DFT results

| Compound | Symmetry | Case | lab value | Method | Result |
|---|---|---|---|---|---|
| monoclinic molybdenum oxide Mo3O8 | P21 | - | - | r2SCAN+U | energy of formation -1.9 eV/atom |
| trigonal TiAl2La2SrO9 | P3c1 | - | - | HSE | computed least direct gap 4.81 eV; computed band gap with spin-orbit coupling 4.73 eV |
| cubic HgCsCl3 | - | - | - | HSE | computed least direct gap 2.01 eV |
| cubic magnesium zinc molybdenum oxide MgZnMo4O8 | F-43m | - | - | r2SCAN+U | net moment 0.0 μB/atom |
| rock-salt thorium nitride (100) | - | - | ThN (Fm-3m): work function = 3.1 eV | r2SCAN+rVV10 | work function 2.5 eV |
| monoclinic NaBC7 | P2/m | - | - | r²SCAN | volume 10 Å³/atom |
| rhombohedral ditin trioxide | R-3 | - | - | HSE | computed band gap 3.5 eV |
| rhombohedral PtSc7Sb3Te3 | R3 | - | - | r²SCAN | largest atomic moment 0.15 μB; magnetisation 0.06 T; size of the spin polarisation at Fermi level 76 % |
| monoclinic zirconium carbide Zr6C5 | C2/m | - | - | r²SCAN | energy of formation -1.0 eV/atom |
| orthorhombic calcium lanthanum thorium antimonide Ca3La2Th4Sb9 | Immm | - | - | r²SCAN | computed band gap 0.0 eV |
| Ti9Au2Si2C6 | R-3m | - | - | r²SCAN | density 6.65 g/cm³; energy above competing phases -2 meV/atom; cohesive energy 6.35 eV/atom; states at Fermi level 0.41 per eV per atom |
| monoclinic aluminum iridium telluride AlIrTe4 | P2/m | - | - | r2SCAN+D4 | bulk modulus 58 GPa |
| hexagonal strontium calcium vanadium oxide Sr2Ca3V3O13 | P-6 | - | - | r2SCAN+U | energy of formation -3.0 eV/atom |
| monoclinic Ca4H8N2 | Cm | - | - | r²SCAN | density 1.93 g/cm³; energy above competing phases 53 meV/atom; cohesive energy 3.29 eV/atom |
| triclinic Al6Na8HSi6O26F | P1 | - | - | r²SCAN | bulk modulus 54 GPa |
| tetragonal Zn8Cd4Mg3TlSe16 | P-42m | - | - | HSEsol | density 5.19 g/cm³; energy above competing phases 49 meV/atom |
| tetragonal intermetallic LiLa6Cu5Bi8 | I-4 | - | - | r2SCAN+rVV10 | net moment 0.0 μB/atom |
| Cs2HfO2(O2) | C2/c | - | - | HSEsol | computed least direct gap 5.50 eV; computed band gap with spin-orbit coupling 5.40 eV; density 6.26 g/cm³; energy above competing phases 15 meV/atom |
| triclinic barium copper aluminum selenide Ba7CuAl17Se32 | P1 | - | - | r2SCANh | computed band gap 2.8 eV |
| MgRh5In4 | C2/m | - | - | r²SCAN | energy of formation -0.6 eV/atom |
| TiMoC2 | R3m | - | - | r²SCAN | density 6.79 g/cm³; energy above competing phases 53 meV/atom; cohesive energy 6.96 eV/atom; states at Fermi level 0.05 per eV per atom |
| hexagonal Sr2LiSbTe | P63/mmc | neutral vacant tellurium site (Va_Te), at the Te-rich extreme | - | r2SCAN+rVV10 | defect formation energy 4.6 eV |
| Nb2WSe2S4 | Cm | - | - | optB86b-vdW | net moment 0.0 μB/atom |
| trigonal Ba2SF2 | P-3m1 | - | - | r2SCAN+rVV10 | energy of formation -3.5 eV/atom |
| orthorhombic disilver sulfide | Cmcm | - | Ag2S (P21/c): band gap = 1.14 eV; Ag2S (beta): density = 7.32 g/cm³ (298 K); Ag2S (monoclinic phase I (distorted anti-PbCl2 type), P21/c): band gap = 0.9 eV (synchrotron IR transmission) | HSE | computed least direct gap 1.85 eV; computed band gap with spin-orbit coupling 1.84 eV; density 6.10 g/cm³ |
| Bi4Ti3O12 | Pc | interstitial F | - | the study of a defect (r2SCAN, against HSE06's band edges) | defect's formation energy in mid-gap, under the growth that favours it 1.30 eV; mid-gap cost of interstitial F from its element -1.71 eV |
| cubic intermetallic Cu24Al7Sn | Pm-3m | - | - | r²SCAN | density 7.72 g/cm³; energy above competing phases 27 meV/atom; cohesive energy 3.96 eV/atom; states at Fermi level 0.28 per eV per atom |
| hexagonal palladium platinum beryllium antimonide Pd3Pt3BeSb2 | P-62m | - | - | LDA | net moment 0.0 μB/atom |
| Hg2SnGeAs4 | I-4 | - | - | r2SCAN+rVV10 | volume 27 Å³/atom |
| rhombohedral scandium tantalum carbide ScTaC2 | R-3m | - | - | r²SCAN | energy of formation -0.8 eV/atom |
| trigonal Na2Ba4C12H7 | P-3m1 | - | - | r2SCAN+rVV10 | energy of formation -0.3 eV/atom |
| monoclinic yttrium aluminum telluride Y5AlTe4 | C2/m | - | - | r²SCAN | computed band gap 0.0 eV |